* TaW2 [Fmmm]: PBE lattice constant a 3.216 Å, lattice constant b 4.574 Å, lattice constant c 13.63 Å, density 18.18 g/cm³, mean distance to the nearest neighbour 2.750 Å, shortest distance between two atoms 2.728 Å
* ordered GaAs0.5Sb0.5 [P3m1]: r2SCAN lattice constant a 4.164 Å, lattice constant c 6.879 Å
* orthorhombic PdSe2: rVV10 lattice constant a 6.335 Å, lattice constant b 6.337 Å, lattice constant c 6.336 Å [observed: a = 5.741, b = 5.866, c = 7.691 Å (powder, on the paper's own axes)]
* NiAg2Cu2Al5 [Cm], Zn substituting for Al (next to 4 Ag, 1 Cu and 1 Ni), 1 in 15: PBEsol lattice constant a 12.13 Å, lattice constant b 4.081 Å, lattice constant c 7.145 Å, mean distance from the doped site to its 6 nearest neighbours 2.585 Å, change in volume per atom -0.308 %
* IrCuAl2 [Pmmm], Si substituting for Al, under -3% of biaxial strain in the (100) plane, 25% Si: PBE lattice constant a 2.907 Å, lattice constant b 3.204 Å, lattice constant c 5.851 Å, mean distance from the doped site to its 14 nearest neighbours 2.774 Å, change in volume per atom 1.431 %
* K5Te3 [I4/m]: PBE lattice constant a 13.84 Å, lattice constant c 6.538 Å [observed: a = 13.861, c = 6.447 Å (diffraction)]
* BaReO3 [R-3m], iron at the rhenium position (Fe_Re), under +1.5% of biaxial strain in the (111) plane (on the ordered crystal's own axes), 25% Fe: PBE (remark: doubtful) lattice constant a 5.809 Å, lattice constant c 6.877 Å, mean distance from the doped site to its 6 nearest neighbours 2.085 Å, change in volume per atom -0.717 %
* CoSO [P3m1]: rev-vdW-DF2 lattice constant a 3.022 Å, density 4.984 g/cm³, mean distance to the nearest neighbour 2.032 Å, mean spacing of the layers 4.507 Å
* rutile (TiO2), tantalum at the titanium position (Ta_Ti), 1 in 8: LDA lattice constant a 4.581 Å, lattice constant c 2.932 Å, mean distance from the doped site to its 6 nearest neighbours 1.966 Å, change in volume per atom 1.971 %
* HfZrSeS3O2, sheet, under -2% of biaxial strain in its plane: PBE lattice constant a 3.458 Å, lattice constant b 4.934 Å, height between the outermost atoms 6.362 Å
* Ca2Au2Pb [P4/mbm], cadmium at the lead position (Cd_Pb), 1 in 6: LDA lattice constant a 7.818 Å, lattice constant c 3.762 Å, mean distance from the doped site to its 14 nearest neighbours 3.395 Å, change in volume per atom -0.464 %
* LiNbO3 [C2/m]: PBEsol lattice constant a 5.022 Å, lattice constant b 9.615 Å, lattice constant c 5.036 Å
* ThCd3 [P63/mmc]: r2SCAN lattice constant a 6.824 Å, lattice constant c 4.928 Å, density 9.514 g/cm³, mean distance to the nearest neighbour 3.112 Å, shortest distance between two atoms 3.068 Å
* HfSTe [P63mc]: PBE+D3(BJ) lattice constant a 3.667 Å, lattice constant c 12.93 Å, density 7.454 g/cm³, mean distance to the nearest neighbour 2.662 Å, mean spacing of the layers 6.467 Å
* CrNbC2, thin (11-20)-oriented layer, about 7 Å thick (on the ordered crystal's own axes): PBE (remark: doubtful) lattice constant a 5.028 Å, lattice constant b 5.476 Å, mean distance to the nearest neighbour 2.001 Å, height between the outermost atoms 5.899 Å
* HfZr2TiN4 [R3m]: r2SCAN lattice constant a 3.179 Å, lattice constant c 31.05 Å
* LaAu [Cmcm], yttrium at the lanthanum position (Y_La), under -0.5% of biaxial strain in the (001) plane, 8.33% Y: PBEsol lattice constant a 3.912 Å, lattice constant b 11.31 Å, lattice constant c 4.750 Å, mean distance from the doped site to its 7 nearest neighbours 3.086 Å, change in volume per atom -0.880 %
* ordered Hf0.5Zr0.5H2 [C2/m]: PBE lattice constant a 5.580 Å, lattice constant b 3.513 Å, lattice constant c 5.601 Å
* ordered Mg0.5Zn0.5O [P3m1], nitrogen at the oxygen position (N_O) (site 5 of 6), 1 in 18: PBEsol lattice constant a 3.263 Å, lattice constant c 15.57 Å, mean distance from the doped site to its 4 nearest neighbours 2.047 Å, change in volume per atom 0.883 %
* ordered LiBr0.5Cl0.5 [Imma], iodine at the bromine position (I_Br) (site 1 of 2), 1 in 8: PBEsol lattice constant a 7.497 Å, lattice constant b 10.60 Å, lattice constant c 7.488 Å, mean distance from the doped site to its 6 nearest neighbours 2.795 Å, change in volume per atom 2.258 %
* monoclinic Li2MnO3: LDA lattice constant a 4.830 Å, lattice constant b 8.351 Å, lattice constant c 4.904 Å [observed: a = 4.928, b = 8.527, c = 5.022 Å (monoclinic layered, honeycomb ordered, synchrotron powder diffraction, on the paper's own axes)]
* zeta′-Au5Sn, gallium at the tin position (Ga_Sn), 1 in 4: PBEsol lattice constant a 5.021 Å, lattice constant c 14.52 Å, mean distance from the doped site to its 12 nearest neighbours 2.879 Å, change in volume per atom -1.355 %
* NbWS3Te [P3m1], Ta substituting for Nb, 1 in 4: PBE+D3(BJ) lattice constant a 3.228 Å, lattice constant c 12.77 Å, mean distance from the doped site to its 3 nearest neighbours 2.407 Å, change in volume per atom 0.045 %
* ordered InGa0.5Al0.5O3 [P-6m2], lead at the indium position (Pb_In), 1 in 8: PBEsol lattice constant a 3.309 Å, lattice constant c 12.04 Å, mean distance from the doped site to its 6 nearest neighbours 2.301 Å, change in volume per atom 1.570 %